Calculated properties

HSE06 run on YSc2Ga3N6 in #164, cell parameters taken from YSc2Al3N6 finished: calculated band gap = 1.29 eV
DD-r2SCANH run on BaCaF2Br2 in P4mm, on the lattice of BaSrF2Br2 finished: calculated band gap = 7.24 eV
TM run on Ca2Rh in I4/mmm finished: calculated band gap = 0.00 eV
M06-HF run on tetradymite (Bi2Te2S) in #166, [1-100], [0001] shear strain component = +3.38% finished: calculated band gap = 5.20 eV [observed: unstrained Bi2Te2S (R-3m): band gap = 0.22 eV (polycrystal, from the Seebeck coefficient against temperature)]
LDA run on c-BAs, uniaxial [110] strain of -0.8% finished: calculated band gap = 1.02 eV [observed: unstrained BAs (zincblende, F-43m): band gap = 1.83 eV (single crystal, UV-Vis transmission)]
PBEsol+DMFT run on Co2NiPt3Cu6 in #12 finished: calculated band gap = 0.00 eV
AM05 run on SrPt2B2C in I4/mmm finished: calculated band gap = 0.00 eV
GW (G₀W₀@r2SCAN) run on ordered MgS0.2Se0.8 in #139 finished: calculated band gap = 3.35 eV
HSE06 run on Ti3VCN3 in #99 finished: calculated band gap = 0.00 eV
r2SCAN+SOC run on ordered Ru2Ge0.5Si0.5 in #123 finished: calculated band gap = 0.00 eV
DD-RSH-CAM run on zinc-blende BeS, (111) biaxial strain, ε = -1.5% finished: calculated band gap = 4.49 eV [observed: unstrained BeS (F-43m): band gap = 5.5 eV]
HSE06 run on ordered CoSbTe0.25Se0.75 in #146 finished: calculated band gap = 1.08 eV